First-principles data

## HgHCO2 (C2/m, No. 12)
HSE06+D3 results
calculated direct band gap: 4.45 eV
density ρ: 5.32 g cm⁻³
ΔE vs. competing phases: 265 meV atom⁻¹

## Na2NbWO5N (Pc)
r2SCAN+rVV10 results
E_form: -2.29 eV atom⁻¹

## RbSrBiO3 (P-3m1, No. 164)
r²SCAN results
magnetic moment: 0.00 Bohr magnetons per atom

## LiBe2BS4 (I-42m, No. 121)
r2SCAN, an upper bound results
E_nonpolar − E_polar: 0.0 meV atom⁻¹
polarisation reversal barrier: 0.0 meV atom⁻¹

## CsAu(IO3)4 (C2, No. 5)
HSE06 results
calculated direct band gap: 3.71 eV
observed: band gap = 2.6 eV

## Li2TiWO6 (Pc, No. 7)
HSE06 results
calculated direct band gap: 3.70 eV
calculated Eg^SOC: 3.69 eV

## Li3Pd2Au (P-3m1, No. 164)
r²SCAN results
density ρ: 8.30 g cm⁻³
ΔE vs. competing phases: 76 meV atom⁻¹
cohesive energy per atom: 3.12 eV atom⁻¹
total density of states (TDOS) at EF: 0.25 per eV per atom

## CsSbB6O12 (R-3, No. 148)
r2SCAN+rVV10 results
E_form: -2.43 eV atom⁻¹

## PdCl2 (C2/m), temperature: 300, bands: hse06, carriers: holes, doping: 19
strained cells' stresses (r2SCAN+rVV10) results
longitudinal modulus M passed to AMSET: 33 GPa

## RbNa2Nb3O9 (P3c1, No. 158)
HSE06 results
calculated direct band gap: 3.89 eV

## Cu2BeHfTe4 (P-42m, No. 111)
r²SCAN results
density ρ: 6.42 g cm⁻³
ΔE vs. competing phases: 65 meV atom⁻¹
cohesive energy per atom: 3.85 eV atom⁻¹

## Ca2Pd3Be (R-3m)
r²SCAN results
magnetic moment: 0.00 Bohr magnetons per atom

## ZnBe3Te4 (I-42m, No. 121)
r²SCAN results
total (electronic + ionic) dielectric constant: 8.9

## strontium peroxide (SrO2) (I4/mmm, No. 139)
r2SCAN+rVV10 results
E_form: -2.16 eV atom⁻¹
observed: formation enthalpy = -153.6 kcal/mol (298 K)

## NbMoSeS2 (P21/m), compare: mixture
RPBE results
GGA-RPBE atomic volume: 19.13 Å^3/atom
ΔEf (RPBE): -0.762 eV atom⁻¹

## La4Zn (I4/mmm, No. 139)
r²SCAN results
density ρ: 6.26 g cm⁻³
cohesive energy per atom: 3.57 eV atom⁻¹

## BaMgSnS4 (I-4, No. 82)
r2SCAN, averaged at 300 K results
avg. mh*: 1.80 m₀

## Mg6PdPt (P4/mmm, No. 123)
r2SCAN, from the optical spectrum results
free-carrier plasma energy: 7.14 eV

## Nb2Se (P4/nmm, No. 129)
r2SCAN+D4 results
density ρ: 7.62 g cm⁻³
ΔE vs. competing phases: 6 meV atom⁻¹
total density of states (TDOS) at EF: 0.63 per eV per atom

## ditantalum boride (Ta2B) (I4/mcm, No. 140)
r²SCAN results
net transport spin polarization along the majority-spin direction: 0.0 %
min. plasma freq. over all directions: 3.68 eV
highest Drude plasma frequency along any direction: 6.03 eV
ρ0λ: 12.4 10⁻¹⁶ Ω m²
best-axis resistivity scaling figure of merit ρ0 × λ: 7.6 10⁻¹⁶ Ω m²
resistivity × electron MFP, worst axis: 18.3 10⁻¹⁶ Ω m²

## Li3Cu2Be (C2/m)
r²SCAN results
ΔE vs. competing phases: 94 meV atom⁻¹
total density of states (TDOS) at EF: 0.33 per eV per atom

## sodium zirconium chloride (Na2ZrCl6) (P2_1/c, No. 14)
HSE06 results
calculated direct band gap: 4.94 eV

## YIr2B2C (I4/mmm, No. 139)
r²SCAN results
density ρ: 11.22 g cm⁻³
ΔE vs. competing phases: 61 meV atom⁻¹
cohesive energy per atom: 7.03 eV atom⁻¹
total density of states (TDOS) at EF: 0.31 per eV per atom

## Na2MgGeO4 (Pc, No. 7)
r²SCAN results
magnetic moment: 0.00 Bohr magnetons per atom